DFT-PBE run on Sc3BiO4Se2 [Amm2] (remark: doubtful: the cell and its end members may not have kept one structure) finished: energy of mixing from Bi2O2Se and Sc2O2Se in the I4/mmm structure = 31.40 meV/atom
PET-OMat-S (machine-learned potential) run on RuPd2NiGe2 [P-4m2] (remark: without LO-TO splitting) finished: highest zone-center phonon = 274 cm-1
PET-OMat-S (machine-learned potential) run on Cs2ZrPAs [Immm] (remark: doubtful: it relaxed to a cell whose proportions differ from the given one's by over 8%) finished: volume = 37.0 Å³/atom
PW91 run on Fe (iron) [Fm-3m], (110) surface, t_film = 3.6 Å (remark: doubtful) finished: work function = 4.11 eV [observed: Fe (phase not stated): work function = 4.5 eV (single crystal, (110) face, stepped surface)]
DFT-PBEsol run on HgP4 [P21/c], V_P (q = 0) (next to 2 P), in the phosphorus-rich limit, using a cell of 40 atoms finished: formation energy = 1.10 eV
TPSS run on ZrFe6Ge6 [P6/mmm] finished: magnetic moment = 0.81 μB/atom
rev-vdW-DF2 run on GaBS2 [P-6m2], -1.2% biaxial strain in the (0001) plane, indexed on the ordered cell finished: lattice constant a = 3.247 Å, lattice constant c = 14.82 Å
DFT (LDA) run on Ni4GeSi [Pmn21], (100) surface, 5.6 Å film finished: density of states within about 0.2 eV of the Fermi level = 0.668 states/eV per atom
DFT-PBE run on Ta2Si (ditantalum silicide) [I4/mcm], Ni_Si, 1 of 8 replaced (remark: doubtful: it includes the strain energy of another functional's geometry) finished: substitution energy = 0.32 eV
SCAN run on Ag [Fm-3m], (111) surface, 4.8 Å film finished: work function = 4.65 eV [observed: work function = 4.46 eV ((111) face)]
PBE+D3 run on 2H-silicon carbide, B_C, 1 of 18 replaced (remark: doubtful: it includes the strain energy of another functional's geometry) finished: substitution energy = 2.16 eV
DFT (LDA) run on (001) tetragonal lanthanum dicarbide surface [I4/mmm], t_film = 13.1 Å (remark: doubtful: it includes the strain energy of another functional's geometry) finished: surface energy = 1.06 J/m2
DFT (LDA) run on (001) monoclinic GaAlO3 surface [C2/m], t_film = 5.5 Å finished: surface energy = 2.11 J/m2
DFT (r2SCAN) run on (110) ScInN2 surface [P4/mmm], t_film = 6.8 Å finished: ionization potential = 3.84 eV
PET-OMat-S (machine-learned potential) run on In2AsP [P3m1], Fe_In (next to 1 As and 3 P), 1 of 18 replaced finished: substitution energy = 1.48 eV
DFT (r2SCAN) run on BiS2 (bismuth disulfide) [C2/m], (001) surface, t_film = 22.0 Å (remark: doubtful: it includes the strain energy of another functional's geometry) finished: surface energy = 0.16 J/m2
rev-vdW-DF2 run on 3R-molybdenum diselenide, As_Se (site 2 of 2), 1 of 24 replaced finished: substitution energy = 1.36 eV
AM05 run on Ta2O5 [Cmmm], (010) surface, 6.6 Å film finished: electron affinity = 3.56 eV [observed: Ta2O5 (phase not stated): electron affinity = 3.3 eV]
r2SCAN+D3(BJ) run on GeO2 (germanium oxide) [C2/m], (001) surface, t_film = 19.2 Å finished: electron affinity = 5.67 eV
WC run on Ti7Nb3Si6 [P-62m], Hf_Ti (15-fold site), 1 of 14 replaced (remark: doubtful: it includes the strain energy of another functional's geometry) finished: substitution energy = -0.17 eV
EAM (force field) run on Fe3PtNi2 [Cmmm] finished: shear modulus (Hill average) = 45.31 GPa, Young's modulus (Hill average) = 124.2 GPa, Poisson's ratio (Hill average) = 0.370, longitudinal speed of sound in a polycrystal = 4.372 km/s, transverse speed of sound in a polycrystal = 1.984 km/s, elastic Debye temperature = 294.7 K
DFT (r2SCAN) run on (11-20) Sc3AlN4 surface [R-3m], t_film = 7.8 Å finished: electron affinity = 2.90 eV
rigid-ion Morse (force field) run on TiGeO4 [P21/c], (001) surface, 4.9 Å film finished: surface energy = 1.82 J/m2
DFT (r2SCAN) run on (11-20) NiAgIn surface [P3m1], t_film = 6.6 Å finished: mean distance to the nearest neighbour = 2.659 Å, distance between the film's outermost nuclei = 5.109 Å, shortest distance between two atoms = 2.570 Å